- BiCu2VO6 (P-1): r2SCAN meta-GGA compression modulus 94 GPa
- Ag5Co3F12 (P-62m): r²SCAN+U compression modulus 68 GPa
- ZrCoBC (P4/nmm): r2SCAN meta-GGA compression modulus 243 GPa
- YScRh (Pnma): r2SCAN meta-GGA compression modulus 81 GPa
- ZnGa3Sb4 (I-42m): r²SCAN+rVV10 compression modulus 55 GPa
- CaLa4Pt4 (I4/m): r2SCAN meta-GGA compression modulus 50 GPa
- LiAuSb (F-43m): r2SCAN meta-GGA compression modulus 62 GPa
- Eu2O2S (P-3m1): r2SCAN meta-GGA compression modulus 103 GPa
- HoB6 (Pm-3m): r2SCAN meta-GGA compression modulus 182 GPa
- Sr2ZnGe3 (P63/mmc): r2SCAN meta-GGA compression modulus 52 GPa
- SrMgSn(PO4)2 (P-1): r2SCAN meta-GGA compression modulus 36 GPa
- alpha-SnS: r²SCAN+rVV10 compression modulus 33 GPa [experiment: bulk modulus = 36.6 GPa (synchrotron powder XRD under pressure)]
- La2Pd4CuGe3 (P-4m2): r2SCAN meta-GGA compression modulus 118 GPa
- ReNCl4 (I4): r²SCAN+rVV10 compression modulus 17 GPa
- YCr4C4 (I4/m): r2SCAN meta-GGA compression modulus 200 GPa
- Ba2Zn3Sn4Ge (P-4m2): r2SCAN meta-GGA compression modulus 50 GPa